We ran r²SCAN on SnGe₆C (P3m1) (ε_[0001] = +0.75%, uniaxial) and found that its density of states within about 0.2 eV of the Fermi level is 0.161 states/eV per atom, its energy relative to the unstrained cell is 0.672 meV/atom and its uniaxial stress, positive in tension is 1.294 GPa.
We ran HSE on Pt₂IrV₃ (C2/m) and found that its volume is 13.7 Å³ per atom.
We ran HSE06+D3(BJ) on Pt₃Se₄Te₂ (P3m1) (ε_[11-20] = +0.8%, uniaxial) and found that its density of states within about 0.2 eV of the Fermi level is 0.238 states/eV per atom, its energy relative to the unstrained cell is 0.614 meV/atom and its uniaxial stress, positive in tension is 1.212 GPa.
We ran LAK on AlGaScN₃ (Imm2) and found that its electron effective mass is 0.54 electron masses.
We ran r²SCAN on Ca3AlN (Pm-3m) and found that its phonon-limited resistivity at 300 K is 27.6 μΩ cm.
We ran HSE06+BSE on Ca2HfSnO6 (C2/m) (on the lattice of Sr2HfSnO6) and found that its refractive index at 589 nm with excitons is 2.100.
When GaClBrI (P2₁/m) is calculated with PET-MAD-S 1.6+D3(BJ) (machine-learned potential), the bulk modulus is 7 GPa.
When GeSi7 (R3) is calculated with r²SCAN, the lattice constant a is 9.448 Å, the lattice constant c is 5.780 Å, the density is 3.002 g/cm³ and the mean distance to the nearest neighbour is 2.330 Å.
We ran r2SCAN-L on Cu2InScO4 (C2/m) (on the lattice of Cu2InAlO4) and found that its theoretical band gap is 1.68 eV.
We ran SOGGA on HgTe (F-43m) (-1.2% biaxial strain in the (001) plane) and found that its volume is 33.9 Å³ per atom. When unstrained HgTe (F-43m) is measured, the volume is 33.50 Å³/atom (diffraction).
When ZnMoZrHf (P4mm) is calculated with GGA-PBEsol, the formation energy is -0.19 eV per atom.
When Cd4Pt2InAl (P-6m2) is calculated with PET-OMAD-S (machine-learned potential) (remark: without LO-TO splitting), the highest zone-center phonon is 256 cm⁻¹.
When AuKRbAs (P2₁/m) is calculated with GGA-PBEsol, the lowest optical phonon at the zone centre (negative if imaginary) is 43.58 cm⁻¹.
We ran GGA-PBEsol on Rh₃Cu (P4/mmm) (remark: without LO-TO splitting) and found that its highest zone-center phonon is 261 cm⁻¹.
When Fe₄Y₂Si₃Ge (Amm2) is calculated with GGA-PBEsol, the mean distance from Si to its 5 nearest neighbours is 2.300 Å.
We ran SCAN+rVV10 on CuMgTeF (P4/nmm) and found that its theoretical smallest direct gap is 0.403 eV.
When Pt₂PdV (P4/mmm) is calculated with WC, the theoretical band gap is 0.00 eV.
When NiAu (Pm-3m) is calculated with r2SCAN+rVV10, the volume is 13.7 Å³ per atom.
When Ga₂Pd₂ScBa (P-3m1) (with the lattice vectors of BaYPd₂Ga₂) is calculated with GGA-PBEsol (remark: doubtful), the Drude plasma energy (along c) is 2.611 eV.
When L12 Co₃Ti (-3.6% (111) biaxial strain, out-of-plane dimension fixed) is calculated with r2SCAN+rVV10 (remark: doubtful), the density of states within about 0.2 eV of the Fermi level is 0.800 states/eV per atom, the mean Fermi velocity is 2.957 10⁵ m/s, the spin polarisation near the Fermi level is -90.92 % and the largest spin moment on one atom is 1.193 μB.
When HfAu4Si (Cmmm) is calculated with HSE, the density of states within about 0.2 eV of the Fermi level is 0.147 states/eV per atom.
When PtHf₂S₄Se₂ (C2/m) is calculated with r2SCAN+D3(BJ) (remark: doubtful), the electron effective mass is 0.40 electron masses.
When WReS3Te (P3m1) (+2.25% shear strain between [0001] and [1-100]) is calculated with HISS, the density of states within about 0.2 eV of the Fermi level is 0.343 states/eV per atom.
When beta-Mo₂ZrO₈ (ε_[100] = +1%, uniaxial) is calculated with GW (G0W0 from r2SCAN), the theoretical band gap is 4.58 eV.